Simulation summary

Ag-Cu-In compound Ag₁₂CuIn₃ (space group P4/mmm), neutral O interstitial, 32-atom cell / GAM / electronic density of states near the Fermi level (within about 0.4 eV): 0.296 states/eV per atom
NbWSi₃C₅ (space group P3m1) / HSE06 / electronic density of states near the Fermi level (within about 0.4 eV): 0.224 states/eV per atom
Ru-Al compound RuAl₈, slab cut parallel to the (100) plane, about 13 Å thick ({110} on the underlying cubic axes), with Ga for the outermost Al / HISS / calculated energy band gap: 0.0 eV
MoSi2-type Au₂Al (space group I4/mmm), Cu replacing Al, 1 in 9 / AM05 (remark: doubtful: it includes the strain energy of another functional's geometry) / energy of substitution: 1.0 eV
MgTi₃C (magnesium titanium carbide) (space group Pm3̄m), neutral C vacancy, 40-atom cell / r2SCAN+D3(BJ)-ATM / electronic density of states near the Fermi level (within about 0.4 eV): 0.700 states/eV per atom
VO₂ (vanadium oxide) (space group P1̄), (010) face, 5.0 Å film / HSE06 / calculated energy band gap: 1.9 eV; vs observed: bulk VO2 (P-1): band gap = 0.6 eV (infrared micro-reflectance and micro-ellipsometry)
Ba-Au compound BaAu₂ (space group I4₁/amd), (110) face, 9.4 Å film / PBEsol / specific surface energy: 0.5 J/m²
SrCrF₄ (strontium chromium fluoride) (space group I4/mcm), S replacing F, 1 in 16 / DD-r2SCANH / calculated maximum gap around the Fermi energy: 5.787 eV / calculated energy gap between occupied and unoccupied states: 5.787 eV / net spin magnetization integrated over the cell: 15 μ_B / highest spin magnetic moment among all atomic sites: 3.322 μ_B
HgZn₄Te₅ (mercury zinc telluride) (space group Imm2) / r2SCAN+rVV10 / formation energy per atom: -0.5 eV per atom
Zr₂Ge₃SiN₈ (space group Imm2), neutral N vacancy (next to 3 Ge), 28-atom cell, from the pure elements / PBEsol / ΔEf: 1.3 eV
In₂AlP₃ (indium aluminum phosphide) (space group C2), Pb replacing In (site 2 of 3), 1 in 16 / PBEsol / calculated maximum gap around the Fermi energy: 0.944 eV / calculated energy gap between occupied and unoccupied states: 0.000 eV
Mo-Co-Rh compound Mo₂CoRh₅ (space group Amm2) / HSE06 / electronic density of states near the Fermi level (within about 0.4 eV): 0.481 states/eV per atom / spin polarisation near the Fermi level: 6.63 %